DFT results

With r2SCAN, we obtain for PtSn4 (Ccce) (+3% uniaxial strain along [001]) (remark: doubtful: the k-mesh, or the interpolation on it, may be too coarse) a unit-cell parameter a of 6.418 angstrom and a lattice parameter c of 6.652 angstrom. Measurements on PtSn4 (orthorhombic PtSn4 type, Ccce) find a = 6.421, b = 11.359, c = 6.377 Å (single crystal, 300 K, Ccca setting, single-crystal X-ray diffraction, on the paper's own axes).

With PBEsol, we obtain for 8H-carborundum a unit-cell parameter a of 3.079 angstrom, a lattice parameter c of 20.13 angstrom, a mass density of 3.223 g/cm3, an average nearest-neighbor distance ⟨dNN⟩ of 1.885 angstrom, a distance from carbon to the closest atom in its first coordination shell of 1.884 angstrom and a longest C bond length in the first coordination shell of 1.893 angstrom. Experimentally, it has a = 3.079, c = 20.147 Å (8H, 300 K). Experimentally, SiC (6H, P63mc) has a density of 3.217 g/cm³ (X-ray).

Calculations on Cu2TeSe (P-6m2) with PBE yield a unit-cell parameter a of 4.052 angstrom, a lattice parameter c of 5.362 angstrom, a mass density of 7.265 g/cm3, an average nearest-neighbor distance ⟨dNN⟩ of 2.640 angstrom, a distance from tellurium to the closest atom in its first coordination shell of 2.721 angstrom and a longest Te bond length in the first coordination shell of 2.721 angstrom.

Calculations on orthorhombic GeSi₃ (Pmn2₁) with PBE yield a unit-cell parameter a of 3.895 angstrom, a b of 6.434 angstrom, a lattice parameter c of 6.744 angstrom, a mass density of 3.083 g/cm3 and an average nearest-neighbor distance ⟨dNN⟩ of 2.374 angstrom.